Calculated properties

r2SCAN+rVV10 gives monoclinic Mg2MnTe3 (magnesium manganese telluride) in Cc (remark: without LO-TO splitting) a highest-frequency Γ mode without LO–TO splitting of 266 cm^-1. r²SCAN predicts that NiAs-type cobalt(II) selenide in P6_3/mmc (remark: without LO-TO splitting) has a highest-frequency Γ mode without LO–TO splitting of 217 cm^-1. r²SCAN predicts that T′-La2PdO4 in I4/mmm (remark: has imaginary modes; without LO-TO splitting) has a highest-frequency Γ mode without LO–TO splitting of 539 cm^-1. r2SCAN+U gives tetragonal Ba2 F1 Mn1 O3 in P4/nmm (remark: without LO-TO splitting) a highest-frequency Γ mode without LO–TO splitting of 502 cm^-1. r2SCAN+rVV10 predicts that BaO in P63/mmc (remark: without LO-TO splitting) has a highest-frequency Γ mode without LO–TO splitting of 259 cm^-1. Experimentally, BaO (Fm-3m) has a highest zone-centre phonon of 146 cm⁻¹ (infrared TO mode). r²SCAN gives monoclinic As1 Be2 P3 Si2 in C2 (remark: without LO-TO splitting) a highest-frequency Γ mode without LO–TO splitting of 588 cm^-1. r2SCAN+U gives Ni2P2O7 in C2/m (remark: without LO-TO splitting) a highest-frequency Γ mode without LO–TO splitting of 1166 cm^-1. r2SCAN+U predicts that Ba3MgMo2O9 in C2 (remark: without LO-TO splitting) has a highest-frequency Γ mode without LO–TO splitting of 777 cm^-1. r2SCAN+U gives rhombohedral MgCr4O8 (magnesium chromium oxide) in R-3m (remark: has imaginary modes; without LO-TO splitting) a highest-frequency Γ mode without LO–TO splitting of 691 cm^-1. r2SCAN+rVV10 predicts that BaAu2GeS4 in I222 (remark: without LO-TO splitting) has a highest-frequency Γ mode without LO–TO splitting of 375 cm^-1. r²SCAN predicts that tetragonal Ca3Ga2O6 (calcium gallium oxide) in I4/mmm (remark: without LO-TO splitting) has a highest-frequency Γ mode without LO–TO splitting of 701 cm^-1. r²SCAN gives hexagonal niobium arsenide in P-6m2 (remark: without LO-TO splitting) a highest-frequency Γ mode without LO–TO splitting of 265 cm^-1. In experiments on NbAs (non-centrosymmetric body-centred tetragonal (NbAs type), I41md), the highest zone-centre phonon is 268.2 cm⁻¹ (single crystal, 300 K, polarized micro-Raman).